Simulation summary

1. ScGaAlN3 (I4mm), -1% biaxial strain in the (001) plane: MS2 V/N 9.7 Å^3/atom
2. ordered W₀.₅Mo₀.₅O₃ (P2₁, No. 4), -1.5% [010] uniaxial strain: PET-MAD-S 1.6 (machine-learned potential) V/N 13.6 Å^3/atom
3. AlBNAs (P6̄m2, No. 187): PBE+D3(BJ) V/N 15.2 Å^3/atom
4. CrNb₃N₄ (Imm2, No. 44), at 3 GPa: r2SCAN meta-GGA V/N 10.1 Å^3/atom
5. ThSbSe (P4/nmm, No. 129): SevenNet-0 (machine-learned potential) V/N 27.0 Å^3/atom
6. B-gadolinia, (001) biaxial strain, ε = -3.6%: CHGNet 0.3.0 (machine-learned potential) V/N 14.2 Å^3/atom [experiment: unstrained Gd2O3 (Ia-3): volume = 15.80 Å³/atom (293 K, diffraction)]
7. Ti2Pt2GeSi (Pmn21), +1% uniaxial strain along [010]: r2SCAN meta-GGA V/N 15.3 Å^3/atom
8. FeCrB₈ (P2/m, No. 10), (001) biaxial strain, ε = +1.2%: MACE-MPA-0 (machine-learned potential) V/N 7.4 Å^3/atom
9. Mn₃VO₈ (R3̄m, No. 166): PBE+D3(BJ) V/N 10.9 Å^3/atom
10. CsCl-type MgPd (Pm-3m), +3% uniaxial strain along [001]: DFT (PBEsol) V/N 15.5 Å^3/atom [experiment: unstrained MgPd (Pm-3m): volume = 15.19 Å³/atom (diffraction)]
11. SnWS4 (P3m1): rev-vdW-DF2 V/N 20.5 Å^3/atom
12. Al₂SbBi (R3m, No. 160): PBEsol+D3 V/N 30.5 Å^3/atom
13. SnSiGe₂O₈ (P1̄, No. 2), (001) biaxial strain, ε = +0.5%: rigid-ion Morse (force field) V/N 9.8 Å^3/atom
14. ordered WGe₀.₂₅Si₁.₇₅ (Amm2, No. 38), at 2 GPa: r2SCAN meta-GGA V/N 13.5 Å^3/atom
15. CdHgTe2 (P3m1): r²SCAN+D3(BJ) V/N 34.8 Å^3/atom
16. fluorite-type lead(II) fluoride: CHGNet 0.3.0 (machine-learned potential) V/N 18.0 Å^3/atom [experiment: volume = 17.38 Å³/atom (diffraction)]
17. Zr₂LaKO₆ (Pmm2, No. 25): DFT (PBE) V/N 14.5 Å^3/atom
18. Ni₂CoRuSi₈ (P2/m, No. 10), at 5 GPa: PET-OMat-S (machine-learned potential) V/N 13.3 Å^3/atom
19. rock-salt lead telluride (Fm3̄m, No. 225), (001) biaxial strain, ε = -1%: DFT (PBE) V/N 34.7 Å^3/atom [experiment: unstrained PbTe (Fm-3m): volume = 33.90 Å³/atom (diffraction)]
20. germanium-I: Tersoff (force field) V/N 22.6 Å^3/atom [experiment: volume = 22.63 Å³/atom (diffraction)]
21. Si₂GeO₆ (C2, No. 5), (010) biaxial strain, ε = +1.6%: MACE-MPA-0 (machine-learned potential) V/N 14.0 Å^3/atom
22. Na₅RbS₆ (Amm2, No. 38), (010) biaxial strain, ε = +3%: WC V/N 25.4 Å^3/atom
23. ZrTiSrBaO₆ (F4̄3m, No. 216): rigid-ion Morse (force field) V/N 13.4 Å^3/atom
24. Fe2CoPd (P4/mmm): DFT (PBE) V/N 12.8 Å^3/atom
25. ordered Ge₀.₂₅Si₀.₇₅C (P3m1, No. 156), (0001) biaxial strain, ε = +1.5%: PET-MAD-S 1.6 (machine-learned potential) V/N 11.0 Å^3/atom
26. CuNi₄Co₃ (P3m1, No. 156), (101̄0) biaxial strain, ε = -2%: EAM (force field) V/N 10.9 Å^3/atom
27. LiNbO3-type zinc metagermanate, (0001) biaxial strain, ε = +2%: rigid-ion Morse (force field) V/N 9.7 Å^3/atom
28. CuPt-ordered Ga₀.₅Al₀.₅As: PW91 V/N 23.7 Å^3/atom
29. alpha-B (R-3m), -1.5% uniaxial strain along [1-100]: DFT (PBEsol) V/N 7.1 Å^3/atom [experiment: unstrained B (R-3m): volume = 7.32 Å³/atom (diffraction)]
30. Mg2Si (Fm-3m): DFT (PBEsol) V/N 21.1 Å^3/atom [experiment: volume = 21.34 Å³/atom (diffraction)]
31. SnNi₃ (R3̄m, No. 166): DFT (PBE) V/N 14.3 Å^3/atom [experiment: SnNi3 (Fm-3m): volume = 13.37 Å³/atom (diffraction)]
32. 19H-silicon carbide, (0001) biaxial strain, ε = -2.4%: DFT (PBE) V/N 10.0 Å^3/atom [experiment: unstrained SiC (P3m1): volume = 10.34 Å³/atom (diffraction)]